CNNb2 (Imm2, no. 44), (1 0 0)-oriented surface, 4.5 Å slab by DFT-PBE -> mean density of states in a window of roughly ±0.2 eV centred on EF 0.753 states/eV per atom
C2CsP2RbTi4 (I4mm, no. 107) by DFT-PBEsol -> highest Γ-point phonon frequency of the simulation cell 614.0 cm^-1, ΔH_mix relative to RbTi2CP (P4mm) and CsTi2CP (P4mm) 3.606 meV per atom
2H-MoS2 (P63/mmc, no. 194), Bi dopant on a S site, 1/16 substitution by DFT (LDA) (remark: doubtful: the moment doesn't fit the electron count, so bands are partly filled on this k-mesh) -> net spin magnetization integrated over the cell 0.681 μ_B, largest on-site spin moment 0.094 μ_B
WTiS2Te2 (P-6m2), neutral W vacancy, 24-atom cell by vdW-DF2 (remark: doubtful) -> mean density of states in a window of roughly ±0.4 eV centred on EF 0.885 states/eV per atom, net spin magnetization integrated over the cell 0.068 μ_B
Nb (Im-3m), (111) surface, 6.7 Å film by DFT-PBEsol -> mean density of states in a window of roughly ±0.2 eV centred on EF 1.031 states/eV per atom
Cd5S3Se2 (R3m, no. 160), (11-20)-oriented surface, 6.3 Å slab by DFT-PBEsol -> E_vac − E_CBM 4.15 eV
cadmium zinc sulfide (CdZnS2) (R3m, no. 160), Cu dopant on a Zn site, 1/7 substitution by revPBE (remark: doubtful: it includes the strain energy of another functional's geometry) -> substitutional energy 2.03 eV
TaWO4 (P-6m2), Sb substituting for Ta, 1 in 4 by rVV10 -> mean density of states in a window of roughly ±0.4 eV centred on EF 0.215 states/eV per atom
Ge3SnZr4 (P3m1, no. 156), Sb dopant on a Ge site (next to 3 Sn and 3 Zr), 16.7% Sb-doped, at a (0001) biaxial strain of +2.4% (ordered structure's axes) by DFT-PBE -> mean density of states in a window of roughly ±0.4 eV centred on EF 0.790 states/eV per atom
RuIrSi2 (P4/mmm) by r2SCAN+SOC -> mean density of states in a window of roughly ±0.2 eV centred on EF 0.601 states/eV per atom, average Fermi velocity 3.530 10⁵ m/s
intermetallic FeCoNiPt (Imm2, no. 44) by DFT-PBEsol -> atomic volume 11.9 A^3/atom
CGeSi4 (P-1, no. 2), (1 1 0)-oriented surface, 9.2 Å slab by DFT-PBEsol -> work function φ 4.59 eV
chalcopyrite As2BeSn, (1 1 0)-oriented surface, 4.0 Å slab by DFT-PBEsol -> surface formation energy 0.70 J/m^2
yttrium cobalt germanide (YCo2Ge2) (I4/mmm, no. 139), (1 0 0)-oriented surface, 7.8 Å slab by DFT-PBE -> work function φ 4.07 eV
GeMgN4SiZn (P1, no. 1) by PET-MAD-S 1.6+D3(BJ) (machine-learned potential) -> Hill shear modulus 107.4 GPa, E_VRH 269.2 GPa, highest Γ-point phonon frequency of the simulation cell 884.6 cm^-1, ΔH_mix relative to Mg2GeSiN4 (Pc) and Zn2GeSiN4 (Pc) -2.996 meV per atom
smithsonite (CO3Zn) by DFT-r2SCAN -> lattice parameter a 4.661 Å, c 14.95 Å; vs experiment: a = 4.653, c = 15.026 Å (smithsonite)
GeO2 (I41/amd) by revTPSS -> atomic volume 10.8 A^3/atom; vs experiment: GeO2 (P42/mnm): volume 9.26 Å³/atom (diffraction)
indium gallium sulfide (InGaS3) (R3c, no. 161), Pb dopant on a Ga site, 1/8 substitution by AM05 (remark: doubtful: it includes the strain energy of another functional's geometry) -> substitutional energy 1.31 eV
As2GaIn2P (P3m1, no. 156), (11-20)-oriented surface, 4.2 Å slab by DFT-r2SCAN -> E_vac − E_CBM 3.62 eV
SnGeSe2S2 (P2/m) by PBE+D3(BJ) -> E_f -0.35 eV/atom
CGe3 (P3m1, no. 156), neutral C-on-Ge antisite (next to 3 C), 36 atoms per supercell by DFT-PBE -> mean outward NN displacement Δr around the defect -0.568 Å, maximum atomic displacement in the host lattice 0.569 Å
Mo (Im-3m, no. 229), (1 1 0)-oriented surface, 8.9 Å slab by DFT (LDA) -> work function φ 5.19 eV; vs experiment: work function 4.95 eV ((110) face)
lanthanum lead sulfide (La2PbS4) (I-42d, no. 122), Au dopant on a Pb site, 1/4 substitution by LAK (remark: doubtful: it includes the strain energy of another functional's geometry) -> substitutional energy 2.32 eV
geversite (PtSb2) by DFT-r2SCAN -> lattice parameter a 6.502 Å; vs experiment: a = 6.44 Å
SiSnTe (P4/nmm, no. 129) by DFT (LDA) -> mean density of states in a window of roughly ±0.4 eV centred on EF 0.406 states/eV per atom
As2Ge2Te5 (P-3m1, no. 164), neutral vacant As site, supercell size: 36 atoms, reference: pure elements by r2SCAN+rVV10 (remark: doubtful: it includes the strain energy of another functional's geometry) -> formation enthalpy 0.51 eV
WSeTe (P-3m1), sheet, 3 layers by r2SCAN+D3(BJ) -> average nearest-neighbor distance ⟨dNN⟩ 2.602 Å, z_max − z_min of the atomic positions 16.94 Å, mean interlayer distance 6.696 Å
orthorhombic NiGe (Pnma), (100) surface, 10.6 Å film by DFT-r2SCAN -> mean density of states in a window of roughly ±0.2 eV centred on EF 0.423 states/eV per atom
W2GeSi3 (Amm2), (010) surface, 9.2 Å film by DFT-PBEsol -> work function φ 4.48 eV
OsRuB4 (Pmm2), (110) surface, 12.2 Å film by DFT-PBEsol -> surface formation energy 2.35 J/m^2
magnesium zinc oxide (Mg3ZnO4) (Cmmm, no. 65), Li dopant on a Zn site, 1/4 substitution by DFT-PBE -> substitutional energy 0.25 eV
Hg2Mg4Se3Te3 (P3m1, no. 156), neutral Mg-on-Hg antisite (next to 4 Te), supercell size: 48 atoms, reference: pure elements by SevenNet-0+D3(BJ) (machine-learned potential) -> formation enthalpy -1.46 eV